Simulation summary

Q: What does DFT (PBEsol) give for Cu₄OS (space group P4̄3m, No. 215) (remark: doubtful)?
A: The mean electronic relative permittivity is 9.948 and the long-wavelength refractive index (mean over directions) is 3.154.

Task: estimate the AM05 result for FePtNi₂ intermetallic (space group Pmmm, No. 47) ((001) biaxial strain, ε∥ = +2.4%, ε⊥ = 0).
Answer: density of states within about 0.2 eV of the Fermi level 1.119 states/eV per atom, mean Fermi velocity 2.552 10⁵ m/s, spin polarisation near the Fermi level -60.65 % and largest spin moment on one atom 2.887 μB

Q: What does rev-vdW-DF2 give for In₂PI (space group P6̄m2, No. 187) (at a pressure of 1 GPa)?
A: The hole mass (harmonic mean over directions) is 0.743 m_e.

Task: estimate the rev-vdW-DF2 result for Cd₃SSeTe (space group P3m1, No. 156) (remark: doubtful: it includes the strain energy of another functional's geometry).
Answer: energy of formation -0.53 eV/atom

Task: estimate the PBE+D3(BJ) result for ZnSiN2 (space group R3m) (remark: doubtful).
Answer: mean electronic relative permittivity 6.064

Q: What does hybrid DFT (HSE06) give for an atomically thin sheet of iron bromide (FeBr₂) (biaxially strained in plane by +1%)?
A: The largest spin moment on one atom is 3.622 μB.

Experimentally, MgCuP (Pnma) has a = 6.532, b = 3.835, c = 7.17 Å (X-ray diffraction, on the paper's own axes).
Q: What does DFT (PBEsol) give for MgCuP (space group Pnma) (+1% biaxial strain in the (100) plane)?
A: The lattice constant a is 6.423 Å, the lattice constant b is 3.853 Å, the lattice constant c is 7.115 Å, the density is 4.483 g/cm³, the mean distance to the nearest neighbour is 2.463 Å and the shortest distance from P to its first shell of neighbours is 2.398 Å.

When unstrained Fe (Im-3m) is measured, the volume is 11.64 Å³/atom (10 K, diffraction).
Task: estimate the DFT (PBE) result for hcp Fe (space group P63/mmc) (+2.25% biaxial strain in the (10-10) plane) (remark: doubtful).
Answer: volume 10.5 Å³/atom

Task: estimate the r2SCAN+D3(BJ) result for sodium cadmium antimonide (NaCdSb) (space group Pnma, No. 62) ((100) biaxial strain, ε = -2.4%).
Answer: theoretical band gap 0.50 eV

Task: estimate the rev-vdW-DF2 result for Ge2OS (space group P-4m2).
Answer: energy of formation -0.39 eV/atom

Task: estimate the PET-OMAD-S (machine-learned potential) result for platinum silicide (PtSi) (space group P6₃/mmc, No. 194).
Answer: bulk modulus 184 GPa

Task: estimate the DFT (r2SCAN) result for lithium manganese iron fluoride (Li₂MnFeF₇) (space group Imm2, No. 44).
Answer: largest spin moment on one atom 4.530 μB

Q: What does DFT (PBEsol) give for WMoIr₂Co₄ intermetallic (space group Amm2, No. 38)?
A: The net moment is 0.18 μB/atom.

Task: estimate the DFT-LDA result for palladium bromide (PdBr₂) (space group C2/c, No. 15).
Answer: mean electron mass 0.52 m_e

Task: estimate the DFT (PBE) result for Ag₃SI (space group R3, No. 146).
Answer: bulk modulus 41 GPa

Measurements on unstrained AlCl3 (C2/m) find a volume of 22.09 Å³/atom (diffraction).
Task: estimate the PBE+D3 result for aluminum chloride (AlCl₃) (space group C2/m, No. 12) ((001) biaxial strain, ε = +1.5%).
Answer: volume 23.6 Å³/atom